First-principles data

Calculations on CdHg₄S₅ (#44) with SevenNet-l3i5 (machine-learned potential) yield a minimum optical phonon frequency ω_min at the Γ point (imaginary modes negative) of 23.31 cm^-1.
With DFT-LDA, we obtain for cubic GeTiO₃ a minimum optical phonon frequency ω_min at the Γ point (imaginary modes negative) of -245.0 cm^-1, a relative permittivity εr (electronic contribution, averaged over directions) of 9.689, a zero-frequency electronic refractive index (directional average) of 3.113 and a Δn (ne − no) of 0.000.
Calculations on SiSn (#51) with MACE-MPA-0 (machine-learned potential) yield a minimum optical phonon frequency ω_min at the Γ point (imaginary modes negative) of 67.86 cm^-1.
Calculations on Mn₃CoB₄ (#6) with PET-OMat-S (machine-learned potential) yield a minimum optical phonon frequency ω_min at the Γ point (imaginary modes negative) of 203.4 cm^-1.
With DFT (PBE), we obtain for ZrNbN₂ (#123) (ε_biax = -3.6% in the (110) plane) a minimum optical phonon frequency ω_min at the Γ point (imaginary modes negative) of 119.4 cm^-1.
Calculations on barium ditelluride (BaTe₂) (#140) (ε_biax = +1% in the (001) plane) with DFT (r2SCAN) yield a minimum optical phonon frequency ω_min at the Γ point (imaginary modes negative) of 22.13 cm^-1.
With GFN1-xTB (tight binding), we obtain for Pb8S2Se3Te3 (Pmm2) a minimum optical phonon frequency ω_min at the Γ point (imaginary modes negative) of -80.18 cm^-1.
Calculations on LaCdGa (#187) with SevenNet-0 (machine-learned potential) yield a minimum optical phonon frequency ω_min at the Γ point (imaginary modes negative) of 33.64 cm^-1.
With DFT (PBE), we obtain for LaCu2InO4 (C2/m) (-2% biaxial strain in the (001) plane) a minimum optical phonon frequency ω_min at the Γ point (imaginary modes negative) of 70.07 cm^-1.
With optB88-vdW, we obtain for CsCl-type ruthenium monosilicide (#221) (ε_biax = +2% in the (001) plane) a minimum optical phonon frequency ω_min at the Γ point (imaginary modes negative) of 164.7 cm^-1.
With SevenNet-l3i5 (machine-learned potential), we obtain for orthorhombic perovskite lanthanum chromium oxide (using the YCrO₃ cell parameters) a minimum optical phonon frequency ω_min at the Γ point (imaginary modes negative) of 89.67 cm^-1.
With PET-OMat-S (machine-learned potential), we obtain for ScGeSbTe4 (I-4m2) a minimum optical phonon frequency ω_min at the Γ point (imaginary modes negative) of -60.82 cm^-1.
Calculations on tetragonal NbRu with PW91 yield a minimum optical phonon frequency ω_min at the Γ point (imaginary modes negative) of 108.8 cm^-1.
In experiments on Ba0.5Sr0.5TiO3 (alloy, Pm-3m), the electronic permittivity is 5.72 (298 K, square of refractive index, film deposited at 40% OMR, refractive index squared) and the refractive index is 2.45 (film, at 470 nm, 298 K). Calculations on BST50 (BaSrTi₂O₆) (#8) (biaxially strained by +4.5% in the (001) plane, cell otherwise fixed) with DFT (PBEsol) yield a minimum optical phonon frequency ω_min at the Γ point (imaginary modes negative) of 64.51 cm^-1, a relative permittivity εr (electronic contribution, averaged over directions) of 5.412 and a zero-frequency electronic refractive index (directional average) of 2.326.
As measured, AlN (P63mc) has an electronic permittivity of 4.6 and a refractive index of 2.15 (infrared). With revPBE, we obtain for wurtzite AlN (P63mc) a minimum optical phonon frequency ω_min at the Γ point (imaginary modes negative) of 236.7 cm^-1, a relative permittivity εr (electronic contribution, averaged over directions) of 4.555, a zero-frequency electronic refractive index (directional average) of 2.134 and a Δn (ne − no) of 0.051.
With PET-OMAD-S+D3(BJ) (machine-learned potential), we obtain for Cs₂LiInCl₆ (#225) a minimum optical phonon frequency ω_min at the Γ point (imaginary modes negative) of 55.64 cm^-1.
When LaScO3 (Pnma) is measured, the refractive index is 2.11 (film, ellipsometry at 400 nm). With DFT-LDA, we obtain for lanthanum scandate (LaScO₃) (#156) a minimum optical phonon frequency ω_min at the Γ point (imaginary modes negative) of 140.4 cm^-1, a relative permittivity εr (electronic contribution, averaged over directions) of 5.125, a zero-frequency electronic refractive index (directional average) of 2.264 and a Δn (ne − no) of -0.053.
Calculations on zinc blende cadmium telluride (#216) (ε_biax = -0.75% in the (001) plane) with DFT (r2SCAN) yield a minimum optical phonon frequency ω_min at the Γ point (imaginary modes negative) of 137.8 cm^-1.
Calculations on LaAlO3 (I4/mcm) with DFT (PBE) yield a minimum optical phonon frequency ω_min at the Γ point (imaginary modes negative) of -41.49 cm^-1.
Calculations on Ba₂SrSn₃O₉ (#65) with DFT (PBE) yield a minimum optical phonon frequency ω_min at the Γ point (imaginary modes negative) of -44.24 cm^-1.
Calculations on half-Heusler titanium cobalt antimonide (P = 4 GPa) with MACE-MPA-0 (machine-learned potential) yield a minimum optical phonon frequency ω_min at the Γ point (imaginary modes negative) of 209.6 cm^-1.
Calculations on a 2D slab of HfSeTe (biaxial strain ε∥ = +1.2%) with DFT (PBE) (remark: doubtful: the k-mesh, or the interpolation on it, may be too coarse) yield a minimum optical phonon frequency ω_min at the Γ point (imaginary modes negative) of -130.6 cm^-1.
Calculations on L10 PtZn (P = 9 GPa) with CHGNet 0.3.0 (machine-learned potential) (remark: doubtful: it relaxed to a cell whose proportions differ from the given one's by over 8%) yield a minimum optical phonon frequency ω_min at the Γ point (imaginary modes negative) of 135.6 cm^-1.
With DFT (r2SCAN), we obtain for NaAgSe (#129) (remark: doubtful) a minimum optical phonon frequency ω_min at the Γ point (imaginary modes negative) of 46.22 cm^-1.